Calculated properties

compound & symmetry & system & functional & remark & highest-frequency Γ mode without LO–TO splitting [1/cm] & experiment \\
\hline
orthorhombic Ga$_{4}$P$_{3}$N & Amm2, No. 38 & - & DFT (LDA) & without LO-TO splitting & 506 & - \\
hexagonal-diamond Ge & P63/mmc & +1.6% uniaxial strain along [11-20] & AM05 & without LO-TO splitting & 283 & unstrained Ge (4-layer polytype, P63/mmc): highest zone-centre phonon 299 cm⁻¹ (powder, Raman) \\